Co2Al5 (P63/mmc): theory against experiment

Lattice constant c
- lab: 7.609 Å (Co2Al5 type, hP28)
- lab: 7.593 Å
- calculated, BEEF-vdW: 7.599 Å
- calculated, AM05: 7.519 Å
- calculated, HSE06+D3: 7.415 Å
- calculated, revTPSS: 7.522 Å
- calculated, HSE06: 7.519 Å
- calculated, optB88-vdW: 7.574 Å
- calculated, r2SCAN: 7.513 Å
- calculated, PBEsol: 7.521 Å
- calculated, PBE: 7.587 Å
- calculated, r2SCAN0: 7.448 Å
- calculated, revPBE+D3: 7.466 Å
- calculated, vdW-DF2: 7.693 Å
- calculated, PBE0: 7.516 Å
- calculated, r2SCAN+D3: 7.482 Å

Volume
- lab: 13.67 Å³/atom (diffraction)
- calculated, vdW-DF-cx: 13.6 Å³/atom
- calculated, BLYP: 14.27 Å³/atom
- calculated, B3LYP: 13.72 Å³/atom
- calculated, LAK: 13.71 Å³/atom
- calculated, PBEsol: 13.47 Å³/atom
- calculated, MEAM (force field): 14.16 Å³/atom
- calculated, LDA: 13.1 Å³/atom
- calculated, r2SCAN: 13.48 Å³/atom
- calculated, RPBE: 14.12 Å³/atom
- calculated, PBE: 13.82 Å³/atom
- calculated, PBE0: 13.36 Å³/atom
- calculated, r2SCAN+D4: 13.34 Å³/atom
- calculated, HSE06: 13.38 Å³/atom
- calculated, rev-vdW-DF2: 13.68 Å³/atom

Debye temperature
- lab: 601 K (single crystal, calorimetric, relaxation calorimetry)
- calculated, BLYP: 557 K
- calculated, MS2: 617 K
- calculated, rVV10: 602 K
- calculated, LDA: 634 K
- calculated, PBE0: 654 K
- calculated, HSE06: 643 K
- calculated, PBEsol: 622 K
- calculated, optB86b-vdW: 609 K
- calculated, r2SCAN: 639 K
- calculated, r2SCAN+rVV10: 642 K
- calculated, HSEsol: 654 K
- calculated, PBE: 605 K
- calculated, r2SCAN+D3: 650 K
- calculated, HSE06+D3: 677 K

Lattice constant a
- lab: 7.656 Å
- lab: 7.68 Å (hP28)
- lab: 7.672 Å (Co2Al5 type, hP28)
- calculated, vdW-DF3-opt2: 7.642 Å
- calculated, r2SCAN: 7.606 Å
- calculated, vdW-DF2: 7.782 Å
- calculated, LDA: 7.54 Å
- calculated, PBE: 7.674 Å
- calculated, PBE0: 7.58 Å
- calculated, LAK: 7.651 Å
- calculated, optB86b-vdW: 7.645 Å
- calculated, revTPSS: 7.6 Å
- calculated, PBEsol: 7.609 Å
- calculated, r2SCAN+D3: 7.572 Å
- calculated, PBE+D3: 7.582 Å
- calculated, BEEF-vdW: 7.675 Å
- calculated, HSE06: 7.586 Å

Formation energy
- lab: -294 kJ/mol, or -0.435 eV/atom (formation enthalpy, ε)
- lab: -70 kcal/mol, or -0.434 eV/atom (formation enthalpy, 298 K)
- calculated, PBE+D3: -0.473 eV/atom
- calculated, revTPSS: -0.431 eV/atom
- calculated, PBE: -0.453 eV/atom
- calculated, HSE06: -0.348 eV/atom
- calculated, r2SCAN: -0.408 eV/atom
- calculated, SOGGA: -0.459 eV/atom
- calculated, vdW-DF-cx: -0.456 eV/atom
- calculated, PBEsol: -0.472 eV/atom
- calculated, LDA: -0.509 eV/atom
- calculated, AM05: -0.459 eV/atom
- calculated, MS2: -0.367 eV/atom
- calculated, PBE0: -0.331 eV/atom
- calculated, r2SCAN+rVV10: -0.412 eV/atom
- calculated, LAK: -0.284 eV/atom

Density
- lab: 4.329 g/cm³ (X-ray)
- calculated, PBEsol: 4.45 g/cm³
- calculated, PBE: 4.339 g/cm³
- calculated, r2SCAN: 4.45 g/cm³
- calculated, revTPSS: 4.46 g/cm³